Computed values

As measured, SrZrO3 (orthorhombic perovskite, Pnma) has a formation enthalpy of -1768 kJ/mol, or -3.664 eV/atom (powder, 298.15 K, emf third-law analysis combined with binary oxide data). At the SevenNet-0 (machine-learned potential) level, SrZrO₃ in No. 12 shows a ΔE_f of -3.20 eV atom⁻¹. At the MACE-MPA-0 (machine-learned potential) level, ordered HgS₀.₂₅Se₀.₇₅ in No. 8 shows a ΔE_f of -0.19 eV atom⁻¹. At the SG4 level, Hf₂RuN₃ in No. 71 shows a ΔE_f of -1.16 eV atom⁻¹. According to DFT-HSE06, InAl4N5 in Imm2 (remark: doubtful: it includes the strain energy of another functional's geometry) has a ΔE_f of -1.13 eV atom⁻¹. At the DFT-PBEsol level, Sc₆Al₂CN in No. 225 shows a ΔE_f of -0.91 eV atom⁻¹. According to vdW-DF2, NbWIrO₉ in No. 156 (remark: doubtful: it includes the strain energy of another functional's geometry) has a ΔE_f of -1.85 eV atom⁻¹. At the LAK level, CuSi₂P₃ in No. 44 (remark: doubtful: it includes the strain energy of another functional's geometry) shows a ΔE_f of -0.25 eV atom⁻¹. At the r2SCAN+SOC level, Ti₄Si₂CN in No. 164 shows a ΔE_f of -1.11 eV atom⁻¹. At the SOGGA11 level, Hg4TeS3 in P-43m shows a ΔE_f of -0.18 eV atom⁻¹. According to PET-OMAD-S (machine-learned potential), Sr₃Ca₃As₄P₂ in No. 189 has a ΔE_f of -1.09 eV atom⁻¹. At the DFT-PBEsol level, ZrSi₃CGe₃ in No. 160 shows a ΔE_f of 0.04 eV atom⁻¹. According to rVV10, HfZr₂S₂Se₂Te₂ in No. 8 has a ΔE_f of -1.26 eV atom⁻¹. At the MACE-MPA-0 (machine-learned potential) level, ordered Ta₀.₅Nb₁.₅Mn in No. 42 shows a ΔE_f of -0.03 eV atom⁻¹. At the PET-OMat-S (machine-learned potential) level, Pb4S2SeTe in C2/m shows a ΔE_f of -0.50 eV atom⁻¹. According to DFT-HSE06, LaCu₂Si in No. 166 has a ΔE_f of -0.42 eV atom⁻¹. At the DFT-PBEsol level, MoFe₃ in No. 139 (remark: doubtful) shows a ΔE_f of 0.06 eV atom⁻¹. According to r2SCAN+D3(BJ), InGaTe₂S in No. 8 has a ΔE_f of -0.48 eV atom⁻¹. At the DFT-r2SCAN level, Ti3NbCu2Al6 in R3m shows a ΔE_f of -0.44 eV atom⁻¹. At the DFT-HSE06 level, AgAuSn in No. 166 (remark: doubtful: it includes the strain energy of another functional's geometry) shows a ΔE_f of -0.03 eV atom⁻¹. At the DFT (LDA) level, Mg2AuCu in P4/mmm shows a ΔE_f of -0.37 eV atom⁻¹. According to DFT-r2SCAN, MgCd₂ZnSTe₃ in No. 38 has a ΔE_f of -0.69 eV atom⁻¹. At the MACE-MPA-0 (machine-learned potential) level, TiAl6 in C2/m shows a ΔE_f of -0.11 eV atom⁻¹. According to r2SCAN+SOC, BaPdLiIn in No. 160 has a ΔE_f of -0.50 eV atom⁻¹. According to DFT (LDA), YSc₂Ga₂N₅ in No. 166 (remark: doubtful: it includes the strain energy of another functional's geometry) has a ΔE_f of -1.37 eV atom⁻¹.